First-principles data

Ga2Al2NP3 [Pm, no. 6], arsenic substitutional on nitrogen (next to 2 Al and 2 Ga), sublattice concentration 1/4
functional: r2SCAN meta-GGA
unit cell dimension a: 7.509 Å
cell length b: 3.760 Å
length of lattice vector c: 10.47 Å
mean dopant-site bond length (CN = 4): 2.423 Å
ΔV/V (per-atom volumes): 4.400 %

titanium(IV) oxide (TiO2) [P6_222, no. 180]
functional: DFT (PBEsol)
unit cell dimension a: 5.713 Å
length of lattice vector c: 6.275 Å
ρ_calc: 2.243 g/cm³
nearest-neighbor distance averaged over all atoms: 1.808 Å
mean interatomic distance between titanium and its 4 nearest neighbouring atoms: 1.808 Å
experiment: TiO2 (phase not stated): density 4.26 g/cm³ (theoretical density)

ScNi9In2 [R-3m, no. 166]
functional: r2SCAN meta-GGA
unit cell dimension a: 4.795 Å
length of lattice vector c: 23.47 Å

K2Ag2GeSe4 [Fddd, no. 70]
functional: HSE06 hybrid DFT
unit cell dimension a: 6.687 Å
cell length b: 14.10 Å
length of lattice vector c: 22.00 Å
ρ_calc: 4.370 g/cm³
nearest-neighbor distance averaged over all atoms: 2.629 Å
shortest interatomic distance d_min: 2.370 Å
experiment: a = 6.613, b = 13.776, c = 21.822 Å (on the paper's own axes); K2Ag2GeSe4 (orthorhombic): density 4.56 g/cm³ (X-ray density)

zirconium(IV) selenide (ZrSe2) [R-3m, no. 166]
functional: r²SCAN+D3(BJ)
unit cell dimension a: 3.790 Å
length of lattice vector c: 18.98 Å
ρ_calc: 5.258 g/cm³
nearest-neighbor distance averaged over all atoms: 2.690 Å
mean interatomic distance between zirconium and its 6 nearest neighbouring atoms: 2.690 Å
experiment: ZrSe2 (hexagonal, P-3m1): density 5.48 g/cm³

In4GaAs4Sb [Imm2, no. 44]
functional: r2SCAN meta-GGA
unit cell dimension a: 4.326 Å
cell length b: 4.329 Å
length of lattice vector c: 30.52 Å

Si7C [Pm, no. 6], magnesium substitutional on silicon (site 2 of 7), sublattice concentration 1/28
functional: r2SCAN meta-GGA
unit cell dimension a: 6.152 Å
cell length b: 3.617 Å
length of lattice vector c: 6.139 Å
average distance from the impurity site to its closest neighbour: 2.081 Å
ΔV/V (per-atom volumes): -1.498 %

TiNbRu2 [P4/mmm, no. 123], tantalum substitutional on niobium, sublattice concentration 1/8
functional: r2SCAN meta-GGA
unit cell dimension a: 3.068 Å
length of lattice vector c: 12.82 Å
ΔV/V (per-atom volumes): 0.137 %

InGa2AsSb2 [P3m1, no. 156], tin substitutional on antimony (next to 1 Ga and 3 In), sublattice concentration 1/8
functional: r2SCAN meta-GGA
unit cell dimension a: 4.302 Å
length of lattice vector c: 10.78 Å
mean dopant-site bond length (CN = 4): 2.713 Å
ΔV/V (per-atom volumes): -0.444 %

Fr3FeF6 [Fm-3m]
functional: HSE06 hybrid DFT
unit cell dimension a: 9.702 Å
ρ_calc: 6.102 g/cm³
nearest-neighbor distance averaged over all atoms: 2.346 Å
shortest interatomic distance d_min: 1.947 Å

Zr5S2Se8 [P-1, no. 2], antimony substitutional on sulfur, sublattice concentration 1/4
functional: r²SCAN+D3(BJ)
unit cell dimension a: 3.776 Å
cell length b: 7.180 Å
length of lattice vector c: 14.47 Å
mean dopant-site bond length (CN = 3): 2.904 Å
ΔV/V (per-atom volumes): 0.108 %

delafossite copper indium oxide
functional: r2SCAN meta-GGA
unit cell dimension a: 3.311 Å
length of lattice vector c: 17.38 Å
experiment: a = 3.292, c = 17.388 Å (diffraction)

Pb3SeTe2 [Immm]
functional: r2SCAN meta-GGA
unit cell dimension a: 4.532 Å
cell length b: 6.435 Å
length of lattice vector c: 13.61 Å

SnGe5 [P2_1, no. 4], antimony substitutional on germanium (site 5 of 5), sublattice concentration 1/20
functional: r2SCAN meta-GGA
unit cell dimension a: 6.110 Å
cell length b: 6.204 Å
length of lattice vector c: 7.275 Å
mean dopant-site bond length (CN = 4): 2.764 Å
ΔV/V (per-atom volumes): 2.204 %

Sr3Pt4Zn4 [C2/m, no. 12], gallium substitutional on zinc (4-fold site), sublattice concentration 1/12
functional: r2SCAN meta-GGA
unit cell dimension a: 6.085 Å
cell length b: 25.96 Å
length of lattice vector c: 4.309 Å
mean dopant-site bond length (CN = 4): 2.521 Å
ΔV/V (per-atom volumes): 0.110 %

Ca2Cu4Zn3Al [P-4m2, no. 115]
functional: r2SCAN meta-GGA
unit cell dimension a: 3.988 Å
length of lattice vector c: 10.86 Å

MgZnO2 [P3m1, no. 156]
functional: r2SCAN meta-GGA
unit cell dimension a: 3.261 Å
length of lattice vector c: 5.127 Å

LaBiAl2O6 [Imm2, no. 44], titanium substitutional on bismuth, sublattice concentration 1/4
functional: HSE06 hybrid DFT
unit cell dimension a: 5.341 Å
cell length b: 7.495 Å
length of lattice vector c: 5.416 Å
ΔV/V (per-atom volumes): -0.811 %

MgTeMoO6, tantalum substitutional on molybdenum in a sheet, sublattice concentration 1/4
functional: r2SCAN meta-GGA
unit cell dimension a: 4.996 Å
cell length b: 5.236 Å
vertical distance between the top and bottom atoms: 7.677 Å
mean dopant-site bond length (CN = 4): 1.872 Å
ΔA_atom/A_atom: -1.403 %

BaMgZn2Al2 [P-3m1, no. 164]
functional: r2SCAN meta-GGA
unit cell dimension a: 4.461 Å
length of lattice vector c: 7.956 Å

CaMg11Pd [C2/m, no. 12], cadmium substitutional on magnesium (next to 10 Mg), 4.55% Cd doping
functional: r2SCAN meta-GGA
unit cell dimension a: 5.701 Å
cell length b: 14.17 Å
length of lattice vector c: 7.741 Å
mean dopant-site bond length (CN = 10): 3.016 Å
ΔV/V (per-atom volumes): -0.898 %

Zr3RuRh2 [P4/mmm], Pd substituting for Ru, 1 in 4
functional: r2SCAN meta-GGA
unit cell dimension a: 3.267 Å
length of lattice vector c: 9.921 Å
mean dopant-site bond length (CN = 8): 2.846 Å
ΔV/V (per-atom volumes): 0.654 %

Fe2CoNi5 [Pbam, no. 55]
functional: r2SCAN meta-GGA
unit cell dimension a: 4.980 Å
cell length b: 9.971 Å
length of lattice vector c: 3.495 Å

SrCa2TeO6 [R-3], H substituting for O, 1 in 18
functional: HSE06 hybrid DFT
unit cell dimension a: 5.938 Å
length of lattice vector c: 14.32 Å
ΔV/V (per-atom volumes): 2.148 %